First-principles data

formula & symmetry & system & functional & remark & result & experiment \\
\hline
ordered Mg$_{0.5}$Zn$_{0.5}$O & P3m1 & neutral vacancy on the Zn sublattice ($\mathrm{V_{Zn}}$) (site 1 of 3), 48-atom supercell, referenced to the pure elements & r²SCAN & - & ΔE$_f$ 5.90 eV & - \\
AlN & Fm-3m & (001) surface, 14.2 Å film & LDA & - & ionization potential 5.03 eV & AlN (P63mc): ionisation energy 9.5 eV (air-exposed epitaxial film, unchanged after sputter and anneal, synchrotron ARUPS) \\
CoFe & Pm$\bar{3}$m & - & LDA & doubtful & Fermi velocity averaged over the Fermi surface 3.099 10⁵ m/s & - \\
Na3ScCl6 & P21/c & (010) surface, 3.6 Å film & r²SCAN & - & ionization potential 7.03 eV & - \\
Sb$_4$Se$_3$SI$_4$ & Pm & - & r²SCAN & doubtful: it includes the strain energy of another functional's geometry & formation energy per atom -0.42 eV/atom & - \\
GaAl$_5$AsP$_5$ & Pmm2 & neutral P-on-Al antisite defect ($\mathrm{P_{Al}}$) (next to 1 As and 3 P), 24-atom supercell, referenced to the pure elements & SevenNet-l3i5 (machine-learned potential) & - & ΔE$_f$ 2.24 eV & - \\
(100)-oriented In$_3$PAsSb surface & Imm2 & 6.5 Å thick & revPBE+D3(BJ) & doubtful: it includes the strain energy of another functional's geometry & surface energy per unit area 0.78 J/m^2 & - \\
(100)-oriented ordered Hf$_{0.5}$Ti$_{0.5}$O$_2$ surface & I$\bar{4}$m2 & 3.9 Å thick & HSE03 & - & conduction band minimum below the vacuum level 3.18 eV & - \\
MgZn2Te3 & Imm2 & (100) surface, 8.7 Å film & r²SCAN & - & mean distance to the closest neighbouring atom 2.629 Å; separation of the film's two opposite outermost atomic planes 7.138 Å; separation of the closest pair of atoms 2.585 Å & - \\
ordered Hf$_{0.5}$Ti$_{0.5}$H$_2$ & R$\bar{3}$m & substitutional Fe impurity at the Ti site ($\mathrm{Fe_{Ti}}$), 1 of 4 replaced & r²SCAN+rVV10 & doubtful: it includes the strain energy of another functional's geometry & substitutional energy 2.92 eV & - \\
Ga$_2$AlAs$_2$Sb & P3m1 & substitutional Mg impurity at the Ga site ($\mathrm{Mg_{Ga}}$) (next to 1 As and 3 Sb), 1 of 8 replaced & GGA-PBEsol & doubtful: it includes the strain energy of another functional's geometry & substitutional energy 0.40 eV & - \\
stannite Cu$_2$HgSnS$_4$ & - & neutral S-on-Sn antisite defect ($\mathrm{S_{Sn}}$), 32-atom supercell & GGA-PBE & - & average nearest-neighbor outward relaxation at the defect site -0.006 Å; maximum change in position of a host atom 0.282 Å & - \\
2H-molybdenum(IV) telluride & - & 2D slab, 1-layer-thick film & GGA-PBE & - & calculated lowest direct bandgap 1.121 eV & bulk MoTe2 (P63/mmc): smallest direct gap 1.03 eV (room-temperature photoluminescence) \\
(110)-oriented Rb$_4$HCl$_3$ surface & P4/mmm & 16.2 Å thick & PBE+D3 & - & ionization potential 3.90 eV & - \\
ThHf$_2$O$_6$ & P$\bar{3}$1m & substitutional N impurity at the O site ($\mathrm{N_{O}}$), doped with 16.7% nitrogen & HSE06 & - & calculated largest eigenvalue gap in the neighborhood of the Fermi level 2.674 eV; calculated energy gap between occupied and unoccupied states 2.590 eV; net spin magnetic moment per cell 1 μB; maximum site-projected spin moment 0.665 μB & - \\
MgIn & P4/mmm & (110) surface, 13.9 Å film & GGA-PBEsol & - & calculated energy gap 0.00 eV & - \\
(100)-oriented ordered NiGe$_{0.5}$Si$_{0.5}$ surface & Pmn2$_1$ & 10.1 Å thick & GGA-PBE & - & work function 4.47 eV & - \\
HfGeSi$_4$N$_8$ & P1 & - & PET-OMat-S (machine-learned potential) & - & formation energy per atom -0.88 eV/atom & - \\
ordered AlSb$_{0.25}$As$_{0.75}$ & P$\bar{4}$3m & - & r²SCAN+D3(BJ) & - & calculated largest eigenvalue gap in the neighborhood of the Fermi level 1.078 eV; calculated energy gap between occupied and unoccupied states 1.078 eV & - \\
SnGeN2 & Ima2 & (010) surface, 11.5 Å film & GGA-PBEsol & - & mean distance to the closest neighbouring atom 1.930 Å; separation of the film's two opposite outermost atomic planes 9.733 Å; separation of the closest pair of atoms 1.755 Å & - \\
CaCd2P2 & P-3m1 & - & WC & - & calculated largest eigenvalue gap in the neighborhood of the Fermi level 0.995 eV; calculated energy gap between occupied and unoccupied states 0.995 eV & band gap 1.58 eV (powder, photoluminescence) \\
Na$_2$MnCoAs$_2$ & P$\bar{4}$m2 & neutral vacancy on the Mn sublattice ($\mathrm{V_{Mn}}$), 24-atom supercell, referenced to the pure elements & PET-OMat-S (machine-learned potential) & - & ΔE$_f$ 0.52 eV & - \\
3C-SiC & F-43m & P substituting for Si, 1 in 16 & SevenNet-l3i5 (machine-learned potential) & - & substitutional energy 0.70 eV & - \\
KYF$_4$ (potassium yttrium tetrafluoride) & R$\bar{3}$m & (11$\bar{2}$0) surface, 6.0 Å thick & GGA-PBEsol & - & ionization potential 8.27 eV & - \\
(11$\bar{2}$0)-oriented CoPdNi surface & P3m1 & 3.9 Å thick & GGA-PBEsol & - & magnetization M 1.02 μ_B/atom & - \\
(010)-oriented orthorhombic zinc silicon nitride surface & - & 9.4 Å thick & PBE+D3(BJ) & - & ionization potential 6.06 eV & - \\
(11$\bar{2}$0)-oriented wurtzite indium monoantimonide surface & - & 9.2 Å thick & SCAN & doubtful: it includes the strain energy of another functional's geometry & surface energy per unit area 0.39 J/m^2 & - \\
ilmenite magnesium metastannate & - & substitutional Cu impurity at the Mg site ($\mathrm{Cu_{Mg}}$), 1 of 8 replaced & GGA-PBEsol & - & substitutional energy 5.37 eV & - \\
ordered BiSbS$_{1.5}$Te$_{1.5}$ & - & substitutional Cl impurity at the S site ($\mathrm{Cl_{S}}$) (next to 3 Sb) in a sheet, 1 of 6 replaced & HSE06 & - & calculated largest eigenvalue gap in the neighborhood of the Fermi level 0.995 eV; calculated energy gap between occupied and unoccupied states 0.000 eV & - \\
ordered Ba$_{0.5}$Sr$_{0.5}$ & - & (010)-cut slab, ~13 Å thick ({110} of the parent cubic lattice), outermost Ba replaced by La & GGA-PBEsol & - & density of states N(E) averaged over approximately E$_F$ ± 0.2 eV 1.598 states/eV per atom & - \\
(100)-oriented ordered Zr$_{0.5}$Ti$_{0.5}$Si surface & Pmn2$_1$ & 5.6 Å thick & GGA-PBE & - & work function 3.87 eV & - \\
ordered In$_{0.5}$Ga$_{0.5}$S$_{0.5}$Se$_{0.5}$ & R3m & 2D slab, 2 layers thick & PBE0@PBE & doubtful & ionization potential 6.96 eV & - \\